Simulation summary

Compound	Space group	System	Functional	Remark	Result	lab value
orthorhombic strontium zirconium selenide	Pnma	-	HSE12s	-	computed smallest direct gap 0.869 eV	-
triclinic C10H12P2O4	P-1	-	r2SCAN+D3(BJ)	-	computed smallest direct gap 3.945 eV	-
orthorhombic lithium permanganate	Cmcm	-	HSE06	-	computed smallest direct gap 2.857 eV; median energy of the optical transitions 6.070 eV	-
α-boric oxide	-	+1.5% uniaxial strain parallel to [0001]	LDA	-	computed smallest direct gap 6.401 eV	-
Na2CdBr4	Cmmm	-	mTASK	-	computed smallest direct gap 5.354 eV	-
Al2SiO5	Pnnm	+1.8% shear strain between [100] and [001]	optPBE-vdW	-	computed smallest direct gap 4.980 eV	unstrained Al2SiO5 (andalusite, Pnnm): band gap 9.2 eV (300 K, normal-incidence specular reflectance)
monoclinic GeH3BCl5NSi	P21/m	at p = 1 GPa	GW (G0W0@r2SCAN)	-	computed smallest direct gap 7.835 eV	-
tetragonal MgCd2Hg2Se5	I-4m2	-	HSE06	-	computed smallest direct gap 0.970 eV	-
monoclinic Ag2SiSe3	P21/c	-	PBEsol	-	computed smallest direct gap 0.685 eV	-
FrRb2Ag3Sb2	R-3m	-	WC	-	computed smallest direct gap 1.212 eV	-
orthorhombic indium monosulfide	Pnnm	+1.5% uniaxial strain parallel to [001]	PBEsol	doubtful: it relaxed to a cell whose proportions differ from the given one's by over 8%	computed smallest direct gap 1.338 eV	unstrained InS (orthorhombic, Pnnm): smallest direct gap 2.58 eV (single crystal, 10 K, optical absorption)
ZrGeO4	P4/nbm	-	evGW0@r2SCAN	-	computed smallest direct gap 5.818 eV	-
monoclinic Ca3MgC6	Pm	-	HISS	-	computed smallest direct gap 2.869 eV	-
tetragonal MgZnO2	I-42d	+0.75% biaxial strain parallel to (001)	HSE06	-	computed smallest direct gap 3.681 eV; hole mass (harmonic mean over directions) 1.144 m_e	MgZnO2 (alloy, P63mc): band gap 4.5 eV (film)
cubic CsKNaYCl6	F-43m	-	HSE06	-	computed smallest direct gap 6.357 eV	-
orthorhombic Ta2Se5	Pmmn	-3% biaxial strain parallel to (001)	r2SCAN+D3(BJ)	-	computed smallest direct gap 0.727 eV	-